First-principles data

crystal	space group	case	method	remark	result	measured
B2 CoAl	Pm-3m	-	PBE	-	density of states within about 0.4 eV of the Fermi level 0.421 states/eV per atom	-
MgAl3B8	P6/mmm, No. 191	C incorporated on the B sublattice (site 2 of 2), C doping level: 3.12%	PBE+D3(BJ)	doubtful: the cell isn't fully relaxed	density of states within about 0.4 eV of the Fermi level 0.107 states/eV per atom	-
SnSiO4	C2221, No. 20	Ga incorporated on the Sn sublattice, 1-in-4 replacement	SCAN	-	net spin moment of the cell 1 μB; largest spin moment on one atom 0.146 μB	-
SnGe2STe2 (010) surface	Cm, No. 8	8.4 Å slab	PBE	-	calculated smallest direct gap 1.008 eV	-
GaAlAsSb	P3m1	-	PBE	-	calculated band gap 0.19 eV	-
anatase hafnium(IV) oxide	-	neutral Hf vacancy, Hf-rich environment, 30 atoms per supercell	PBE	doubtful: it includes the strain energy of another functional's geometry	defect formation energy 17.72 eV	-
LaAsI6	R3, No. 146	-	PET-OMat-S+D3(BJ) (machine-learned potential)	-	energy of formation -1.16 eV per atom	-
T2-MgAl2C2	-	Pb incorporated on the Al sublattice, 1-in-12 replacement	PBE+D3(BJ)	doubtful: it includes the strain energy of another functional's geometry	substitution energy 5.73 eV	-
CSi3	P-4m2, No. 115	neutral C vacancy, 32 atoms/cell	PBEsol	-	mean outward shift of the defect site's first shell of neighbours -0.158 Å; largest shift of a host atom 0.294 Å	-
Tl4In3GaSe8	P-42m, No. 111	-	r²SCAN	-	volume 28.4 Å³ per atom	-
Sc2Ta2AlGa3Si4	C2, No. 5	-	PET-OMAD-S (machine-learned potential)	-	shear modulus (Hill average) 44.44 GPa; Young's modulus (Hill average) 118.8 GPa; highest zone-centre vibration of the computed cell 364.7 cm⁻¹; energy of mixing from ScTaGa2Si2 and ScTaAl2Si2 in the C2 structure -2.108 meV/atom	-
β-gallium sesquioxide (100) surface	C2/m, No. 12	17.7 Å slab	LDA	-	electron affinity 4.92 eV	electron affinity = 4 eV (single crystal, (100) face, photoemission spectroscopy)
beta-trisilicon tetranitride	P63/m, No. 176	Ga incorporated on the Si sublattice, 1-in-12 replacement	PBEsol	doubtful: the moment doesn't fit the electron count, so bands are partly filled on this k-mesh	net spin moment of the cell 0.729 μB; largest spin moment on one atom 0.138 μB	-
BaFeO3	Pm-3m, No. 221	-	r²SCAN	-	volume 12.2 Å³ per atom	BaFeO3 (R3m): volume = 13.08 Å³/atom (293 K, diffraction)
nickel disilicide (NiSi2)	Fm-3m, No. 225	Zn incorporated on the Ni sublattice, Zn doping level: 25%	PBE	-	lattice constant a 5.575 Å; mean distance from the doped site to its 8 nearest neighbours 2.508 Å; change in volume per atom 7.413 %	-
YSc2In3N6	Cm	-	HSE06+D3(BJ)	-	calculated widest gap near the Fermi level 2.488 eV; calculated gap between filled and empty levels 2.488 eV	-
RbTiPBr2	P-6m2, No. 187	neutral Cu in an interstitial position, 35 atoms/cell	PBEsol	-	largest shift of a host atom 0.238 Å	-
PtPdGe2	P21, No. 4	neutral Pt on the Pd site, 32-atom cell, chemical potentials of the pure elements	optB88-vdW	doubtful: it includes the strain energy of another functional's geometry	defect formation energy 0.09 eV	-
trigonal iridium ditelluride	-	isolated sheet, number of layers: 2	PBE	-	calculated band gap 0.00 eV	bulk IrTe2 (C2/m): band gap = 0 eV (a metal, no gap)
aluminium orthovanadate (AlVO4)	I-4m2, No. 119	(100) facet, 7.4 Å slab	SCAN	-	electron affinity 6.81 eV	-
Na2In3Sn3	Pmmm	-	PBE	-	energy of formation -0.10 eV per atom	-
TiNbO4	Cmmm, No. 65	-	PBEsol	-	volume 11.0 Å³ per atom	-
lead tin tetrafluoride (PbSnF4)	C2221, No. 20	In incorporated on the Sn sublattice, 1-in-4 replacement	LDA	-	largest spin moment on one atom 0.749 μB	-
HfSeTe	-	neutral Se vacancy in a sheet, 36-atom cell	PBEsol	-	height between the outermost atoms 3.571 Å; mean outward shift of the defect site's first shell of neighbours 0.434 Å; largest shift of a host atom 0.434 Å	-